First-principles data

| Formula | Space group | Case | Method | Remark | Result | experiment |
|---|---|---|---|---|---|---|
| monoclinic WO$_3$ | P2$_1$/c | Sr substituting for W (site 2 of 2), substituted fraction x = 1/8 | HSE06 | - | computed widest DOS gap near the Fermi level E$_F$ 2.066 eV; computed highest occupied to lowest unoccupied eigenvalue gap 2.066 eV; net μ$_{spin}$ per cell 4 μB; largest single-site spin moment (m$_{max}$) 1.010 μB | WO3 (P21/c): band gap 2.6 eV (n-type) |
| ZnBiO3 | P-1 | neutral Zn vacancy (site 3 of 4), 40-atom cell | DSH+SOC | - | computed widest DOS gap near the Fermi level E$_F$ 1.464 eV; computed highest occupied to lowest unoccupied eigenvalue gap 0.000 eV | - |
| ZnBi$_2$MnO$_6$ | R3 | neutral native O interstitial, supercell of 30 atoms | r2SCAN | - | computed widest DOS gap near the Fermi level E$_F$ 1.363 eV; computed highest occupied to lowest unoccupied eigenvalue gap 1.363 eV | - |
| PH$_4$I | P4/nmm | - | DSH | - | computed widest DOS gap near the Fermi level E$_F$ 5.782 eV; computed highest occupied to lowest unoccupied eigenvalue gap 5.782 eV | - |
| HInO$_2$ | P2$_1$3 | neutral In vacancy, supercell of 64 atoms | TM | - | computed widest DOS gap near the Fermi level E$_F$ 1.182 eV; computed highest occupied to lowest unoccupied eigenvalue gap 1.182 eV | undoped HInO2 (phase not stated): band gap 3.7 eV |
| TiS$_3$ | P2$_1$/m | Re substituting for Ti, substituted fraction x = 1/8 | r2SCAN+D3(BJ)-ATM | - | computed widest DOS gap near the Fermi level E$_F$ 0.484 eV; computed highest occupied to lowest unoccupied eigenvalue gap 0.000 eV | undoped TiS3 (P21/m): band gap 1.3 eV |
| Ga$_3$Al$_5$P$_2$As$_6$ | R3m | Mg substituting for Al (site 4 of 5), substituted fraction x = 1/15 | PBEsol | - | computed widest DOS gap near the Fermi level E$_F$ 0.909 eV; computed highest occupied to lowest unoccupied eigenvalue gap 0.000 eV | - |
| KHS | Cmcm | - | HSE12s | - | computed widest DOS gap near the Fermi level E$_F$ 4.299 eV; computed highest occupied to lowest unoccupied eigenvalue gap 4.299 eV | - |
| BiSeBr | - | sheet | HSE12s | - | computed widest DOS gap near the Fermi level E$_F$ 2.191 eV; computed highest occupied to lowest unoccupied eigenvalue gap 2.191 eV | - |
| B-V$_2$O$_5$ | C2/c | - | HSE06 | - | computed widest DOS gap near the Fermi level E$_F$ 2.632 eV; computed highest occupied to lowest unoccupied eigenvalue gap 2.632 eV | V2O5 (orthorhombic layered (Pmmn)): optical gap 2.3 eV (single crystal, 300 K, transmission EELS) |
| ZrSn3S8 | P-3m1 | - | HSE06+D3(BJ) | - | computed widest DOS gap near the Fermi level E$_F$ 1.887 eV; computed highest occupied to lowest unoccupied eigenvalue gap 1.887 eV | - |
| HfGe$_2$SiO$_8$ | C2/m | neutral Hf-on-Ge antisite, supercell of 24 atoms | HSE06 | - | computed widest DOS gap near the Fermi level E$_F$ 5.219 eV; computed highest occupied to lowest unoccupied eigenvalue gap 5.219 eV | - |
| Ca$_4$Au$_8$SO$_{15}$ | P1 | - | HSE06 | - | computed widest DOS gap near the Fermi level E$_F$ 2.991 eV; computed highest occupied to lowest unoccupied eigenvalue gap 2.991 eV | - |
| LiMnPO$_5$ | P$\bar{1}$ | neutral Mn vacancy (site 2 of 2), supercell of 32 atoms | mBEEF | doubtful | computed widest DOS gap near the Fermi level E$_F$ 0.723 eV; computed highest occupied to lowest unoccupied eigenvalue gap 0.437 eV | - |
| rhombohedral LiNbO$_3$ | R3c | Hf substituting for Li, substituted fraction x = 1/8 | AK13 | - | computed widest DOS gap near the Fermi level E$_F$ 2.917 eV; computed highest occupied to lowest unoccupied eigenvalue gap 0.000 eV | undoped LiNbO3 (R3c): band gap 3.76 eV (powder, diffuse reflectance) |
| InGa$_2$AlAs$_4$ | I$\bar{4}$2m | neutral Al vacancy, supercell of 32 atoms | PBEsol | - | computed widest DOS gap near the Fermi level E$_F$ 0.294 eV; computed highest occupied to lowest unoccupied eigenvalue gap 0.000 eV | - |